When Si3Ge2Sn in P3m1 (uniaxial strain ∥ [0001]: -1%) is calculated with CHGNet 0.3.0 (machine-learned potential), the average volume per atom is 23.6 Å3/atom. When InLiO in P4/mmm is calculated with DFT (PBE), the average volume per atom is 13.8 Å3/atom. We ran DFT (PBE) on silicon carbide in P6_3mc ((0001)-plane biaxial strain: +1.6%) and found that its average volume per atom is 10.8 Å3/atom. Experiment gives unstrained SiC (R3m) a volume of 10.34 Å³/atom (diffraction). We ran DFT (PBE) on Al2GeSiO7 in Cm ((001)-plane biaxial strain: -0.5%) and found that its average volume per atom is 10.7 Å3/atom. When CuAlCr4S8 in F-43m is calculated with MACE-MPA-0 (machine-learned potential), the average volume per atom is 17.6 Å3/atom. When Ca2Nb3Co8Ni6 in R-3m is calculated with DFT (PBE), the average volume per atom is 14.2 Å3/atom. We ran DFT (PBEsol) on Hf3TiO8 in I-42m and found that its average volume per atom is 10.8 Å3/atom. We ran DFT (PBEsol) on hexagonal close-packed ruthenium ((0001)-plane biaxial strain: +0.75%) and found that its average volume per atom is 13.4 Å3/atom. Experimentally, unstrained Ru (P63/mmc) has a volume of 13.57 Å³/atom (diffraction). We ran DFT (PBE) on BaPbSO6 in F-43m and found that its average volume per atom is 15.8 Å3/atom. When rock-salt AgCl in Fm-3m is calculated with GFN1-xTB (tight binding), the average volume per atom is 21.7 Å3/atom. Experimentally, it has a volume of 21.33 Å³/atom (diffraction). We ran PET-OMAD-S (machine-learned potential) on YLuO3 in P3m1 ((0001)-plane biaxial strain: -3%) and found that its average volume per atom is 12.6 Å3/atom. When MgZn3Se2Te2 in Pm is calculated with DFT (PBEsol), the average volume per atom is 26.1 Å3/atom. We ran r2SCAN meta-GGA on MoCrSi2 in P2_1 ((100)-plane biaxial strain: +1.6%) and found that its average volume per atom is 13.5 Å3/atom. We ran PET-OMat-S (machine-learned potential) on Cd4SSe2Te in P3m1 ((0001)-plane biaxial strain: +0.5%) and found that its average volume per atom is 30.7 Å3/atom. We ran DFT (PBEsol) on corundum-type gallium oxide and found that its average volume per atom is 9.7 Å3/atom. In experiments on Ga2O3 (C2/m), the volume is 10.44 Å³/atom (273 K, diffraction). We ran r2SCAN+D3(BJ) on zirconium triselenide in P2_1/m (uniaxial strain ∥ [010]: -1%) and found that its average volume per atom is 23.8 Å3/atom. In the lab, unstrained ZrSe3 (P21/m) shows a volume of 23.74 Å³/atom (diffraction). We ran SevenNet-l3i5 (machine-learned potential) on Hf2CN in R-3m (uniaxial strain ∥ [0001]: +1.5%) and found that its average volume per atom is 12.2 Å3/atom. When Ag2CdGeSe4 in I-42m is calculated with DFT (PBE), the average volume per atom is 27.3 Å3/atom. When AgCuIn2 in Pmm2 (at 8 GPa) is calculated with DFT-LDA, the average volume per atom is 16.8 Å3/atom. We ran DFT (PBE) on cubic strontium titanate and found that its average volume per atom is 12.2 Å3/atom. Measurements on it find a volume of 11.91 Å³/atom (diffraction). When MoPbS4 in Cmmm is calculated with r2SCAN meta-GGA, the average volume per atom is 23.3 Å3/atom. We ran DFT (PBEsol) on rhombohedral bismuth ferrite in R3c ((0001)-plane biaxial strain: -0.75%) and found that its average volume per atom is 12.0 Å3/atom. Experiment gives unstrained BiFeO3 (R3c) a volume of 12.40 Å³/atom (10 K, diffraction). When W2CoNi in P4/mmm is calculated with MACE-MPA-0 (machine-learned potential) (remark: not the ground state), the average volume per atom is 13.4 Å3/atom. We ran PET-OMAD-S+D3(BJ) (machine-learned potential) on tungsten disulfide in P6_3/mmc ((0001)-plane biaxial strain: +1.5%) and found that its average volume per atom is 16.9 Å3/atom. As measured, unstrained WS2 (P63/mmc) has a volume of 17.68 Å³/atom (diffraction). When P3Sb in Pm is calculated with DFT (PBEsol), the average volume per atom is 20.0 Å3/atom. We ran PET-OMat-S (machine-learned potential) on Si2GeN4 in P2_1/m (uniaxial strain ∥ [100]: -2%) and found that its average volume per atom is 11.2 Å3/atom. When SiGe3O8 in Immm (at 3 GPa) is calculated with rigid-ion Morse (force field), the average volume per atom is 9.1 Å3/atom. When BiSbTe3 in P3m1 (uniaxial strain ∥ [11-20]: +3%) is calculated with MACE-MPA-0+D3(BJ) (machine-learned potential), the average volume per atom is 32.9 Å3/atom. We ran PET-OMat-S (machine-learned potential) on FeCoB2 in I-4m2 (uniaxial strain ∥ [100]: +1%) and found that its average volume per atom is 7.9 Å3/atom. When SiSn in P6_3/mmc is calculated with r2SCAN+D3(BJ)-ATM, the average volume per atom is 22.2 Å3/atom. We ran DFT (PBE) on CdIn2Se2Te2 in C2 (uniaxial strain ∥ [100]: -1.5%) and found that its average volume per atom is 33.3 Å3/atom. We ran DFT (PBE) on indium antimonide in P-6m2 and found that its average volume per atom is 27.3 Å3/atom. When InSb (F-43m) is measured, the volume is 33.85 Å³/atom (diffraction).